Simulation summary

r²SCAN+rVV10 gives Ca₄SbAsO (Pnma, orthorhombic) an enthalpy of formation of -1.85 eV/atom.
rev-vdW-DF2 gives beta-ZrNCl a ρ_calc of 4.48 g/cm³ and an energy relative to competing phases of -178 meV per atom.
HSE06 gives K₂Te (Fm-3m, cubic) a calculated direct gap Eg^dir of 2.98 eV.
AFQMC on the volume (with the RPA's size correction and r²SCAN+rVV10's curve) predicts that cubic Na3Sb (Fm-3m) has a bulk modulus K calculated with AFQMC of 26 GPa and an equilibrium volume V0 from auxiliary-field QMC of 25.74 Å3/atom. Experimentally, Na3Sb (P63/mmc) has a volume of 29.48 Å³/atom (diffraction).